C5H6ClN3O (P21/c): calculated and measured properties

Volume: calculated: r2SCAN+rVV10 9.98 Å³/atom | experiment: 10.41 Å³/atom (100 K, diffraction)